{"formula": "InGaSSe", "case": "Br substituting for S in a sheet, 1 in 9", "xc": "DFT-PBEsol", "remark": "doubtful", "net spin magnetic moment per cell [μB]": 0.498, "maximum atom-resolved spin moment [μB]": 0.016}
{"formula": "Y3Sc2Al2N7", "sg": "R3m, no. 160", "case": "C at the N position (C_{N}) (site 2 of 7), substituted fraction x = 1/21", "xc": "DFT (r2SCAN)", "remark": "doubtful", "ΔE_sub [eV]": 3.72}
{"formula": "Nb2WTa2", "sg": "Fmm2, no. 42", "xc": "DFT (r2SCAN)", "lattice parameter a [angstrom]": 3.264, "b lattice parameter [angstrom]": 4.654, "cell length c [angstrom]": 23.10, "crystallographic density D_x [g/cm^3]": 13.85, "mean NN distance [angstrom]": 2.793, "average distance d_avg from Ta to the 8 nearest atoms [angstrom]": 2.842}
{"formula": "In5GaP2As4", "sg": "Pm, no. 6", "xc": "DFT-PBE", "lattice parameter a [angstrom]": 7.407, "b lattice parameter [angstrom]": 4.261, "cell length c [angstrom]": 10.47, "crystallographic density D_x [g/cm^3]": 5.051, "mean NN distance [angstrom]": 2.579, "cell angle beta (conventional cell) [deg]": 90.03}
{"formula": "Cd2HgSTe2", "sg": "Imm2, no. 44", "xc": "PET-OMat-S+D3(BJ) (machine-learned potential)", "formation energy [eV/atom]": -0.31}
{"formula": "In6N5P", "sg": "P3m1, no. 156", "case": "Sn at the In position (Sn_{In}) (site 1 of 6), 5.56% Sn substitution", "xc": "DFT-PBEsol", "density of electronic states g(E) within roughly 0.4 eV on either side of the Fermi level [states/eV per atom]": 0.065}
{"formula": "Ti3NbCN3", "sg": "Cm, no. 8", "xc": "MACE-MPA-0 (machine-learned potential)", "formation energy [eV/atom]": -1.42}
{"formula": "Li2NbBiO6 (11-20) surface", "sg": "R-3, no. 148", "case": "film 5.2 angstroms in thickness", "xc": "DFT-PBEsol", "mean NN distance [angstrom]": 1.938, "extent of the slab's atomic coordinates along the surface normal [angstrom]": 4.703, "shortest interatomic distance [angstrom]": 1.759}
{"formula": "TaC", "sg": "P6_3mc, no. 186", "case": "neutral Ta vacancy (V_{Ta}) (site 2 of 2), supercell of 32 atoms, under tantalum-rich conditions", "xc": "PET-OMAD-S (machine-learned potential)", "defect formation energy [eV]": 4.16}
{"formula": "Ga2AlSbAs2", "sg": "Imm2", "xc": "DFT-PBEsol", "lattice parameter a [angstrom]": 4.118, "b lattice parameter [angstrom]": 4.119, "cell length c [angstrom]": 17.49}
{"formula": "Bi2InSbS2Te4", "sg": "Pm, no. 6", "case": "2D sheet, 3L", "xc": "r2SCAN+D4", "computed bandgap [eV]": 0.60}
{"formula": "β-Si3N4", "xc": "DFT (LDA)", "computed bandgap [eV]": 4.05, "lab value": "Si3N4 (amorphous): band gap = 5.0 eV (298 K)"}
{"formula": "rhombohedral LaAlO3", "sg": "R-3c, no. 167", "xc": "DFT-PBE", "static dielectric constant κ": 29.4, "lab value": "static permittivity = 24.1 (single crystal, K11 and K33 about equal, at 145 GHz)"}
{"formula": "GeSi2N4", "sg": "I-42d, no. 122", "case": "neutral N vacancy (V_{N}), 28 atoms per supercell", "xc": "DFT-PBEsol", "net spin magnetic moment per cell [μB]": 0.997, "maximum atom-resolved spin moment [μB]": 0.201}
{"formula": "TiSi2 (010) surface", "sg": "Immm, no. 71", "case": "film 11.9 angstroms in thickness", "xc": "DFT (r2SCAN)", "γ_surf [J m-2]": 1.91}
{"formula": "HAl5O8", "sg": "P63mc", "case": "Zn substituting for Al (site 1 of 3), 1 in 10", "xc": "r2SCAN+rVV10", "computed max. energy gap near E_F [eV]": 5.103, "computed ε(lowest unoccupied) − ε(highest occupied) [eV]": 0.000}
{"formula": "ordered Mg0.5Zn0.5O", "sg": "I4_1/amd, no. 141", "xc": "DFT-PBE", "remark": "doubtful: it includes the strain energy of another functional's geometry", "formation energy [eV/atom]": -1.98}
{"formula": "pyrite-type MgTe2", "xc": "DFT (r2SCAN)", "lattice parameter a [angstrom]": 7.078, "crystallographic density D_x [g/cm^3]": 5.235, "mean NN distance [angstrom]": 2.832, "average distance d_avg from Mg to the 6 nearest atoms [angstrom]": 2.964, "lab value": "a = 7.025 Å (diffraction)"}
{"formula": "γ-CsPbI3", "sg": "Pnma", "case": "(010) surface, 9.8 Å film", "xc": "DFT-PBE", "γ_surf [J m-2]": 0.12}
{"formula": "CdMnSe2", "sg": "Cm, no. 8", "case": "neutral Mn-on-Cd antisite (Mn_{Cd}), 32 atoms per supercell", "xc": "DFT-PBEsol", "net spin magnetic moment per cell [μB]": 5, "maximum atom-resolved spin moment [μB]": 4.047}
{"formula": "rutile TiO2", "sg": "P42/mnm", "case": "(110) surface, 13.0 Å film", "xc": "PBE+U", "ionization potential [eV]": 7.22, "lab value": "ionisation energy = 8.2 eV ((110) face)"}
{"formula": "Zr2CO", "sg": "P4/mmm", "case": "neutral Zr vacancy (next to 4 C and 2 O), 32-atom cell", "xc": "DFT-PBEsol", "density of electronic states g(E) within roughly 0.4 eV on either side of the Fermi level [states/eV per atom]": 0.326}
{"formula": "ordered Sn0.5Ge0.5Se2", "case": "2D sheet", "xc": "DFT-PBE", "ionization potential [eV]": 5.70}
{"formula": "Pd5Ni (10-10) surface", "sg": "P-3m1, no. 164", "case": "film 7.2 angstroms in thickness", "xc": "MEAM (force field)", "γ_surf [J m-2]": 1.62}
{"formula": "ScZrGa2Ge2 (010) surface", "sg": "Amm2, no. 38", "case": "film 7.7 angstroms in thickness", "xc": "DFT-PBEsol", "density of electronic states g(E) within roughly 0.2 eV on either side of the Fermi level [states/eV per atom]": 0.517}
{"formula": "ordered In0.5Ga0.5Se", "sg": "P-3m1, no. 164", "xc": "PBE+D3(BJ)", "remark": "without LO-TO splitting", "highest Γ-point phonon frequency [cm-1]": 269}
{"formula": "ScVMnCo", "sg": "P4mm", "xc": "MACE-MPA-0 (machine-learned potential)", "lowest q = 0 optical phonon frequency ν_opt (minus sign if imaginary) [cm-1]": 94.29}
{"formula": "ordered Ge1.5Si1.5N4", "sg": "R3, no. 146", "xc": "DFT (LDA)", "computed max. energy gap near E_F [eV]": 2.829, "computed ε(lowest unoccupied) − ε(highest occupied) [eV]": 2.829}
{"formula": "PbSnSe2", "sg": "R-3m", "case": "neutral Pb-on-Sn antisite, 28-atom cell, from the pure elements", "xc": "DFT-PBEsol", "defect formation energy [eV]": -0.18}
{"formula": "ZrSnS2Te2", "sg": "P3m1, no. 156", "case": "neutral Zr vacancy (V_{Zr}), 24 atoms per supercell", "xc": "PBE+D3(BJ)", "remark": "doubtful: the cell, or its vacuum, may be too small for this result", "average outward displacement of the defect's nearest neighbors [angstrom]": -0.172, "largest host-atom relaxation distance [angstrom]": 0.452}
{"formula": "ordered Mo0.75W0.25Te2", "case": "2D sheet", "xc": "revPBE", "density of electronic states g(E) within roughly 0.4 eV on either side of the Fermi level [states/eV per atom]": 0.270}
{"formula": "zinc-blende ScN (110) surface", "case": "film 8.6 angstroms in thickness", "xc": "DFT-PBEsol", "E_vac − E_CBM [eV]": 2.13}